r2SCAN shifted to the HSE06 gap gives CaNb2O6 (C2/m) a refractive index at 589 nm (along c) of 1.98, a refractive index at 589 nm (along b) of 2.00 and a refractive index at 589 nm (perpendicular to the bc plane) of 2.15. Experimentally, CaNb2O6 (Pbcn) has a refractive index of 2.19 (along c, immersion in S-Se melts). Experimentally, CaNb2O6 (fersmite, Pbcn) has a refractive index of 2.08 (at 589 nm, middle principal value, natural mineral, about 6 wt% rare-earth oxides and 2 wt% TiO2).
r2SCAN+rVV10 gives Rb2CeCu2Se4 (C2/m) a hole mass (along b) of 0.47 m_e and a hole mass (along a) of 12 m_e.
r²SCAN gives NbRhZn (Imm2) a resistivity times mean free path along worst axis of 20.7 ×10⁻¹⁶ Ω m².
r2SCAN + spin-orbit coupling gives monetite (CaHPO₄) (P1) a valence spin splitting of 0.00 meV and a conduction spin splitting of 0.00 meV.